Computed values

When Cd2 P2 Sr1 (#164) (keeping the CaCd2P2 lattice) is calculated with DSH, the computed smallest direct gap is 1.672 eV. In experiments on Cd2 P2 Sr1 (P-3m1), the band gap is 1.29 eV (a direct gap, at 298 K, by photoluminescence, on a powder). When rutile SnO2 ((110) in-plane biaxial strain of +2.4%) is calculated with HSE06, the computed smallest direct gap is 2.282 eV. Measurements on unstrained SnO2 (rutile, P42/mnm) find a band gap of 3.5 eV. When As2 Ga5 P1 Sb2 (#160) is calculated with PBEsol, the volume is 24.4 Å³ per atom. We ran WC on Pt2B (Fm-3m) and found that its density of states within about 0.2 eV of the Fermi level is 0.246 states/eV per atom and its mean Fermi velocity is 11.21 10⁵ m/s. When As1 Ca1 Mg1 Sb1 Sr1 (#36) is calculated with PET-OMat-S (machine-learned potential), the volume is 29.9 Å³ per atom. We ran HSE06 on In1 Ti1 (#123) and found that its volume is 18.8 Å³ per atom. When Nb2N (Pnnm) is calculated with PBEsol, the formation energy is -1.04 eV per atom. Experiment gives Nb2N (phase not stated) a formation enthalpy of -246.9 kJ/mol (298 K). When Au1 Cu1 Zr4 (#65) is calculated with MACE-MPA-0 (machine-learned potential) (remark: without LO-TO splitting), the highest zone-center phonon is 200 cm⁻¹. We ran r2SCAN+rVV10 on Rh1 Sn2 (#140) (keeping the CoSn2 lattice) and found that its density of states within about 0.2 eV of the Fermi level is 0.300 states/eV per atom. We ran AM05 on Ge1 S4 Si1 (#82) and found that its hole mass (harmonic mean over directions) is 1.212 m_e. We ran SOGGA on Ga5 N2 Sb3 (#44) and found that its formation energy is -0.11 eV per atom. We ran PBEsol on Sn2 Y1 Zn1 (#123) (keeping the MgYSn2 lattice) and found that its resistivity times mean free path, ρλ (in the basal plane) is 10.27 10⁻¹⁶ Ω m² and its resistivity times mean free path, ρλ (along c) is 12.55 10⁻¹⁶ Ω m². When Cl4 K1 O2 Rb1 Ru1 (#119) is calculated with HSE06, the computed band gap is 3.17 eV. We ran WC on Ca1 Mg1 S3 Sr1 (#15) and found that its formation energy is -1.92 eV per atom. We ran HSE06 on Ca3 La2 (#166) and found that its formation energy is 0.01 eV per atom. We ran r2SCAN on Zn3MoO6 (R3) (+2% biaxial strain in the (0001) plane) and found that its energy relative to the unstrained cell is 5.239 meV/atom. We ran HSE06 on Cs1 H1 Sn1 (#40) ([010]–[100] shear strain: +0.75%) and found that its computed band gap is 1.08 eV. We ran SevenNet-0 (machine-learned potential) on Ag2 Ga1 Ge1 Sr1 (#107) and found that its elastic constant C44 is 20.88 GPa, its Poisson's ratio (Hill average) is 0.370, its longitudinal speed of sound in a polycrystal is 3.341 km/s, its transverse speed of sound in a polycrystal is 1.519 km/s and its elastic Debye temperature is 181.0 K. We ran r2SCAN on Li2 S3 Se1 Ta2 (#156) and found that its hole mass (harmonic mean over directions) is 0.577 m_e. When ZnAl2O4 spinel (Fd-3m) is calculated with optB86b-vdW, the volume is 9.6 Å³ per atom. Experiment gives it a volume of 9.44 Å³/atom (diffraction). We ran PET-OMat-S (machine-learned potential) on As6 Hf2 Hg1 La2 Zn1 (#6) and found that its shear modulus (Hill average) is 36.61 GPa, its Young's modulus (Hill average) is 92.50 GPa, its highest zone-centre vibration of the computed cell is 220.3 cm⁻¹, its Poisson's ratio (Hill average) is 0.263, its longitudinal speed of sound in a polycrystal is 3.789 km/s and its transverse speed of sound in a polycrystal is 2.147 km/s. We ran MACE-MPA-0 (machine-learned potential) on trirutile-type NiTa2O6 and found that its volume is 11.7 Å³ per atom. When it is measured, the volume is 11.33 Å³/atom (diffraction). We ran PBEsol+DMFT on L10 CoPt (uniaxially strained by -1% along [001]) and found that its largest lasting moment of a d shell in the paramagnet is 1.384 μB, its largest instantaneous moment of a d shell is 1.840 μB and its mass enhancement of the quasiparticles is 3.206. When Br8 Hf1 Th1 (#119) is calculated with EV93, the computed smallest direct gap is 2.844 eV.